We ran PBEsol on orthorhombic Sn4Mn4YSm2 (Immm, orthorhombic) and found that its volume is 22 Å³/atom.
When epsilon1-copper germanide (Pmmn, orthorhombic) (+2.4% uniaxial strain parallel to [010]) is calculated with MACE-MPA-0 (machine-learned potential), the volume is 13 Å³/atom.
When rhombohedral carbonyl sulfide (COS) (R3m, rhombohedral) (at 1 gigapascals) is calculated with rVV10, the volume is 18 Å³/atom.
We ran r2SCAN on monoclinic europium dicarbide (EuC2) (C2/c, monoclinic) and found that its volume is 17 Å³/atom.
When β-cristobalite silica (I-42d, tetragonal) is calculated with revPBE0, the volume is 16 Å³/atom. In experiments on SiO2 (P3221), the volume is 12.56 Å³/atom (diffraction).
We ran SevenNet-l3i5 (machine-learned potential) on tetragonal Ni4S (P-421c, tetragonal) and found that its volume is 11 Å³/atom.
We ran r2SCAN on rhombohedral Pd3Te8 (R-3, rhombohedral) (at 4 gigapascals) and found that its volume is 24 Å³/atom.
We ran r2SCAN on tetragonal AgIr3Ti8 (P4/mmm, tetragonal) and found that its volume is 16 Å³/atom.
When tetragonal MnGe2 (P4/mmm, tetragonal) (AFM, alternating (100) planes) is calculated with PBEsol, the volume is 14 Å³/atom.
We ran MACE-MPA-0 (machine-learned potential) on rhombohedral Pb2RuCaO6 (R3, rhombohedral) (R3 atomic arrangement with 71% mixed pairs) and found that its volume is 15 Å³/atom.
When In4Al3P3As4 (R3m) (at 4.5 GPa) is calculated with r2SCAN, the volume is 23 Å³/atom.
When NaCl-type yttrium monoselenide is calculated with HSE06, the volume is 24 Å³/atom. In experiments on YSe (Fm-3m), the volume is 23.19 Å³/atom (diffraction).
When monoclinic CoY3C4 (C2/m, monoclinic) is calculated with r²SCAN+rVV10, the volume is 14 Å³/atom.
When monoclinic NiCo4Rh3 (Pm, monoclinic) is calculated with PBEsol, the volume is 12 Å³/atom.
When rhombohedral HfMg2GeO6 (R3, rhombohedral) (R3 atomic arrangement with 46% mixed pairs) is calculated with MACE-MPA-0 (machine-learned potential), the volume is 11 Å³/atom.
We ran EAM (force field) on monoclinic PdNiCo6 (Pm, monoclinic) (Pm atomic arrangement with 56% mixed pairs) and found that its volume is 12 Å³/atom.
We ran r2SCAN on orthorhombic TiAg2SSe2 (Cmc21, orthorhombic) and found that its volume is 24 Å³/atom.
We ran LDA on tetragonal sodium niobate (NaNbO3) (P4mm, tetragonal) and found that its volume is 12 Å³/atom. Measurements on NaNbO3 (Pbcm) find a volume of 11.88 Å³/atom (diffraction).
When monoclinic C8H18As2O4 (C2/m, monoclinic) is calculated with r²SCAN+D3(BJ), the volume is 10 Å³/atom.
When trigonal LuY2La3O9 (P3m1, trigonal) (biaxially strained by -2.25% in the (10-10) plane) is calculated with PBEsol, the volume is 14 Å³/atom.
When hexagonal Co6MoTi (P-6m2, hexagonal) (at 4 gigapascals) is calculated with PET-OMat-S (machine-learned potential), the volume is 11 Å³/atom.
We ran r2SCAN on HfPd9Sn2 (P4/mmm) and found that its volume is 16 Å³/atom.
We ran LDA on B19 IrMo (Pmma, orthorhombic) and found that its volume is 14 Å³/atom. As measured, it has a volume of 14.64 Å³/atom (diffraction).
When Sc3Fe2Mn6Ni (R-3m) is calculated with PET-OMat-S (machine-learned potential), the volume is 14 Å³/atom.
When tetragonal Mg2OS (I-42d, tetragonal) is calculated with PBEsol, the volume is 16 Å³/atom.
When beta-tungsten oxide (W10O29) is calculated with PET-OMat-S (machine-learned potential), the volume is 14 Å³/atom. Measurements on it find a volume of 13.67 Å³/atom (diffraction).
When monoclinic Ge2S5 (C2/m, monoclinic) is calculated with r2SCAN, the volume is 24 Å³/atom.
When IrF4 (Fdd2) (-0.5% biaxial strain in the (100) plane) is calculated with r2SCAN, the volume is 13 Å³/atom.
We ran HSE12 on tetragonal GaIn4N5 (I-4, tetragonal) (biaxially strained by +1.2% in the (001) plane) and found that its volume is 15 Å³/atom.
We ran r2SCAN on monoclinic AuNaH2S2 (Pm, monoclinic) and found that its volume is 17 Å³/atom.
When rhombohedral titanium (Ti) (R-3m, rhombohedral) (+1.6% uniaxial strain parallel to [1-100]) is calculated with GFN1-xTB (tight binding), the volume is 18 Å³/atom. Experiment gives unstrained Ti (P63/mmc) a volume of 17.64 Å³/atom (diffraction).
We ran r²SCAN+rVV10 on monoclinic Ge2SSe3 (Pm, monoclinic) and found that its volume is 22 Å³/atom.